Simulation summary

With PET-MAD-S 1.6 (machine-learned potential), we obtain for monoclinic Pt4Si3Ge (space group No. 6) (-3% [001] uniaxial strain, lateral dimensions fixed) (remark: without LO-TO splitting) a maximum zone-center phonon frequency (no LO-TO splitting) of 394 cm-1.
With MACE-MPA-0+D3(BJ) (machine-learned potential), we obtain for rhombohedral Ca2ScBiO6 (space group No. 148) (remark: without LO-TO splitting) a maximum zone-center phonon frequency (no LO-TO splitting) of 686 cm-1.
With PBEsol, we obtain for cubic PtAg3 (space group No. 221) (uniaxial [001] strain of +1%) (remark: without LO-TO splitting) a maximum zone-center phonon frequency (no LO-TO splitting) of 188 cm-1.
Calculations on monoclinic Na2Hf2O5 (space group No. 12) (uniaxial [100] strain of +1.5%) with r2SCAN (remark: without LO-TO splitting) yield a maximum zone-center phonon frequency (no LO-TO splitting) of 810 cm-1.
With r2SCAN, we obtain for La3FeBi (space group R3m) (+2% biaxial strain in the (0001) plane) (remark: without LO-TO splitting) a maximum zone-center phonon frequency (no LO-TO splitting) of 133 cm-1.
Calculations on tetragonal Nb2Ni4Al3Ge3 (space group No. 139) (at a pressure of 20 GPa) with PBEsol (remark: without LO-TO splitting) yield a maximum zone-center phonon frequency (no LO-TO splitting) of 388 cm-1.
With r2SCAN, we obtain for ZnSnS2 (space group C2/m) (remark: without LO-TO splitting) a maximum zone-center phonon frequency (no LO-TO splitting) of 266 cm-1.
With r2SCAN, we obtain for InGaAsBi (space group P-4m2) (remark: without LO-TO splitting) a maximum zone-center phonon frequency (no LO-TO splitting) of 227 cm-1.
With vdW-DF-cx, we obtain for hcp Fe (space group No. 194) (remark: without LO-TO splitting) a maximum zone-center phonon frequency (no LO-TO splitting) of 375 cm-1.
Calculations on tetragonal Na2CdSnTe4 (space group No. 82) with r2SCAN (remark: without LO-TO splitting) yield a maximum zone-center phonon frequency (no LO-TO splitting) of 185 cm-1.
Calculations on hexagonal NaSnAs (space group No. 186) with rev-vdW-DF2 (remark: without LO-TO splitting) yield a maximum zone-center phonon frequency (no LO-TO splitting) of 215 cm-1.
With optPBE-vdW, we obtain for tetragonal SrCuO2 (ε_biax = +1.6% in the (001) plane) (remark: without LO-TO splitting) a maximum zone-center phonon frequency (no LO-TO splitting) of 429 cm-1. Measurements on unstrained SrCuO2 (Cmcm) find a highest zone-centre phonon of 580 cm⁻¹ (single crystal, polarized far-infrared reflectivity fit).